First-principles data

compound  symmetry  case  lab value  theory  remark  result
ScPt2Ge  Cmcm  -  -  r2SCAN  -  density of states within about 0.2 eV of the Fermi level 0.265 states/eV per atom
MnAl  Pm-3m  (110) in-plane biaxial strain of +0.5%  unstrained MnAl (τ, P4/mmm): ordered moment = 1.94 μB (for Mn)  PBEsol  -  density of states within about 0.2 eV of the Fermi level 1.041 states/eV per atom; mean Fermi velocity 2.617 10⁵ m/s; spin polarisation near the Fermi level -81.73 %; largest spin moment on one atom 1.826 μB; energy relative to the unstrained cell 0.560 meV/atom; mean in-plane stress, positive in tension 1.442 GPa
Nb2MoRu4Ag  P4/mmm  ε_biax = -3% in the (001) plane, all other strains zero  -  r2SCAN  -  density of states within about 0.2 eV of the Fermi level 0.712 states/eV per atom; energy relative to the unstrained cell 50.15 meV/atom; mean in-plane stress, positive in tension -18.14 GPa
EuCo4P3  P4/mmm  -  -  PBEsol+U  -  density of states within about 0.2 eV of the Fermi level 0.489 states/eV per atom; spin polarisation near the Fermi level 8.65 %; largest spin moment on one atom 6.673 μB
TiCo  Pm-3m  -  -  HSE06  -  density of states within about 0.2 eV of the Fermi level 0.295 states/eV per atom; spin polarisation near the Fermi level 60.50 %; largest spin moment on one atom 1.606 μB
MgFeRh4Al2  P4/mmm  -  -  r2SCAN  -  density of states within about 0.2 eV of the Fermi level 0.173 states/eV per atom; spin polarisation near the Fermi level 1.46 %; shear modulus (Hill average) 110.2 GPa; Young's modulus (Hill average) 277.9 GPa; elastic constant C11 345.0 GPa; elastic constant C12 115.6 GPa
EuNi4Sb2  R-3m  -  -  HSE06  -  density of states within about 0.2 eV of the Fermi level 0.369 states/eV per atom; spin polarisation near the Fermi level -22.27 %; largest spin moment on one atom 6.993 μB
TaSn  F-43m  -  -  mBEEF  -  density of states within about 0.2 eV of the Fermi level 1.077 states/eV per atom; mean Fermi velocity 3.020 10⁵ m/s
TaC  Cmcm  -  -  AM05  -  density of states within about 0.2 eV of the Fermi level 0.273 states/eV per atom; mean Fermi velocity 7.062 10⁵ m/s
ScPb  Pnma  -  -  r²SCAN+SOC  -  density of states within about 0.2 eV of the Fermi level 0.678 states/eV per atom
Sc2InS  R3m  -  -  PBEsol  -  density of states within about 0.2 eV of the Fermi level 0.543 states/eV per atom; mean Fermi velocity 3.606 10⁵ m/s
Ta2Mn3Al  P4/mmm  (110) in-plane biaxial strain of -1.2%  -  PBEsol  -  density of states within about 0.2 eV of the Fermi level 0.877 states/eV per atom; spin polarisation near the Fermi level -74.08 %; largest spin moment on one atom 0.866 μB; energy relative to the unstrained cell 4.932 meV/atom; mean in-plane stress, positive in tension -4.950 GPa
MoCl3  Pm-3m  under an applied pressure of 1.5 GPa  -  SCAN  -  density of states within about 0.2 eV of the Fermi level 1.097 states/eV per atom; mean Fermi velocity 3.748 10⁵ m/s
Fe3Co2Al3  R3m  at 3 GPa  -  optPBE-vdW  -  density of states within about 0.2 eV of the Fermi level 0.612 states/eV per atom; spin polarisation near the Fermi level 37.92 %; largest spin moment on one atom 2.354 μB
MnFePd2  I4/mmm  -  -  PBEsol  not the ground state; doubtful: it relaxed to a cell whose proportions differ from the given one's by over 8%  density of states within about 0.2 eV of the Fermi level 0.933 states/eV per atom; mean Fermi velocity 2.979 10⁵ m/s; spin polarisation near the Fermi level -64.61 %; shear modulus (Hill average) 67.14 GPa; Young's modulus (Hill average) 177.7 GPa; elastic constant C11 217.8 GPa
FeTe3  P21/m  -  -  MS-PBEl  -  density of states within about 0.2 eV of the Fermi level 0.523 states/eV per atom
Ga2B2As3Sb  P3m1  -  -  r2SCAN  -  density of states within about 0.2 eV of the Fermi level 0.156 states/eV per atom
YAgAl  P-62m  -  -  LDA  -  density of states within about 0.2 eV of the Fermi level 0.630 states/eV per atom
W5Co  Cmmm  -2.25% strain along the [100] axis, no transverse cell relaxation  -  BEEF-vdW  -  density of states within about 0.2 eV of the Fermi level 0.811 states/eV per atom; spin polarisation near the Fermi level -29.42 %; largest spin moment on one atom 1.271 μB
Ir8Si  I4/mmm  -  -  optB88-vdW  -  density of states within about 0.2 eV of the Fermi level 1.149 states/eV per atom
Nb2Mg  I4/mmm  -  -  optB88-vdW  -  density of states within about 0.2 eV of the Fermi level 1.206 states/eV per atom; mean Fermi velocity 3.053 10⁵ m/s
SnGe2SeTe2  P-3m1  (11-20) in-plane biaxial strain of +1%  -  r2SCAN  -  density of states within about 0.2 eV of the Fermi level 0.023 states/eV per atom; energy relative to the unstrained cell 1.697 meV/atom; mean in-plane stress, positive in tension 1.081 GPa
Gd2Cu2In  P4/mbm  -  ordered moment = 7 μB (for Gd, 2 K, saturation magnetisation per Gd)  HSE12s  -  density of states within about 0.2 eV of the Fermi level 0.459 states/eV per atom; largest spin moment on one atom 7.294 μB
Ti6In2C  Fm-3m  -  -  PBEsol  -  density of states within about 0.2 eV of the Fermi level 1.334 states/eV per atom; spin polarisation near the Fermi level -21.24 %; largest spin moment on one atom 0.241 μB